{"formula": "Ga5As2Sb3", "sg": "R3m", "xc": "HSE06", "computed energy gap [eV]": 0.00}
{"formula": "Gd3ScO", "sg": "Pm-3m", "case": "at 3 GPa", "xc": "HSE06", "remark": "not the ground state", "computed energy gap [eV]": 0.00}
{"formula": "SrPdNiZn", "sg": "R3m", "xc": "HISS+SOC", "computed energy gap [eV]": 0.00}
{"formula": "chalcopyrite magnesium silicon arsenide", "experiment": "optical gap 1.83 eV (at an unstated temperature)", "xc": "PBE0@PBE", "computed energy gap [eV]": 2.37}